PBEsol predicts that trigonal ordered Ga0.5Al0.5N (P3m1) (ε_[0001] = +2%, uniaxial) has an average strain perpendicular to the loading direction of -0.367 %.
PBEsol predicts that BaMnSb2 (I4/mmm) (at 2 GPa) has a highest spin moment of any atom of 3.567 μ_B. Measurements on BaMnSb2 (I4/mmm) find an ordered moment of 3.95 μB (for Mn, at 4 K, by neutron diffraction, on a single crystal).
MACE-MPA-0 (machine-learned potential) gives monoclinic Mg2Sn2HfO8 (C2/m) an enthalpy of formation of -2.46 eV/atom.
PBEsol predicts that PtNiAl3 (P3m1) (-1.5% biaxial strain in the (11-20) plane) has an out-of-plane strain normal to (11-20) of 1.138 %.